Fe2P-type Pt2Ge(10-10) surface, 5.9 Å thick by PW91 => density of states within about 0.2 eV of the Fermi energy 0.487 states/eV per atom
wurtzite cadmium sulfide(10-10) surface (P63mc), 10.9 Å thick by r²SCAN => calculated band-gap energy 1.82 eV [measured: bulk CdS (greenockite, P63mc): band gap = 2.4 eV]
rock-salt CaS (Fm-3m), (001) surface, 11.3 Å film by PW91 => specific surface energy 0.43 J/m²
P2O5 (phosphorus pentoxide) (Fdd2) by r²SCAN => calculated maximum gap around the Fermi energy 6.183 eV, calculated E_LUMO − E_HOMO 6.183 eV [measured: P2O5 (amorphous): optical gap = 8.6 eV (UV absorption edge)]
chalcopyrite cadmium germanium phosphide(110) surface (I-42d), 8.1 Å thick by HSE06@PBE => calculated Eg^dir 1.714 eV [measured: bulk CdGeP2 (I-42d): band gap = 1.8 eV]
sinoite (disilicon dinitride oxide), (110) face, 14.0 Å thick by LDA => calculated Eg^dir 3.884 eV
InGa2AsSb2(11-20) surface (P3m1), 6.5 Å thick by PBE+D3(BJ) => electron affinity (EA) 4.55 eV
LaYAl2O6 (Imm2), substitutional mercury on the aluminum site, 1 out of 8 by PBE => unit-cell edge length a 5.389 angstrom, lattice parameter b 7.802 angstrom, c 5.418 angstrom, avg. dopant–NN distance (6 neighbors) 2.202 angstrom, relative change in volume per atom 5.276 %
MgCdZnO3 (P3m1) by PBE => softest optical mode frequency at q = 0 (negative if unstable) 59.77 cm^-1
Al4AsP3 (P-43m) by PBE => cell volume per atom 21.8 Å³ per atom
MgCoO2 (Pc), neutral magnesium vacancy defect, simulation box of 32 atoms by PBEsol => avg. 1NN radial relaxation around the defect (+ outward, − inward) 0.237 angstrom, maximum host-atom displacement 0.436 angstrom
Pb4S2SeTe (P-1), neutral tellurium vacancy defect, simulation box of 32 atoms by LDA => calculated maximum gap around the Fermi energy 0.205 eV, calculated E_LUMO − E_HOMO 0.205 eV
SiSn (Pmma) by PET-MAD-S 1.6 (machine-learned potential) => cell volume per atom 27.0 Å³ per atom
La (lanthanum), (0001) surface slab, thickness ≈ 9 Å, Ca substituted for the outermost La by PBEsol => work function 2.95 eV
ordered In0.25Ga0.75N (P3m1), substitutional iron on the gallium site (site 3 of 3), 1 out of 12 by PBEsol0 => calculated maximum gap around the Fermi energy 2.510 eV, calculated E_LUMO − E_HOMO 2.510 eV, total spin moment per cell 5 Bohr magnetons, highest spin magnetic moment among all atomic sites 4.015 Bohr magnetons [measured: In0.25Ga0.75N (alloy, P63mc): band gap = 2.55 eV (film, 105 nm, 295 K, optical transmission)]
Ga6As2Sb3P (Cm) by PBEsol => ΔE_mix vs. Cmc21 Ga3AsSb2 and Cmc21 Ga3AsP2 26.98 meV atom⁻¹
NaBiS2 (R-3m), neutral S-on-Bi antisite, 28-atom cell by r²SCAN => total spin moment per cell 1 Bohr magnetons, highest spin magnetic moment among all atomic sites 0.299 Bohr magnetons
Hf3ZrSSe7 (Cm), sheet, 1 layer by PBE+D3(BJ) => electron affinity (EA) 5.08 eV
ordered In0.75Ga0.25N(11-20) surface (R3m), 5.2 Å thick by PET-OMAD-S (machine-learned potential) => specific surface energy 1.46 J/m²
InAlP2 (R3m) by LDA => cell volume per atom 22.3 Å³ per atom
B4P3N (P-43m) by SCAN => ΔEf -0.36 eV per atom
YSn3(111) surface (Pm-3m), 10.6 Å thick by r²SCAN => work function 3.87 eV
Fe2As (diiron arsenide) (P4/nmm), substitutional manganese on the iron site (12-fold site), 1 out of 16 by PBEsol => density of states within about 0.4 eV of the Fermi energy 1.011 states/eV per atom, spin polarization near EF -53.11 %, total spin moment per cell 26.02 Bohr magnetons, highest spin magnetic moment among all atomic sites 2.142 Bohr magnetons
InAlPAs (R3m) by PBEsol => cell volume per atom 24.1 Å³ per atom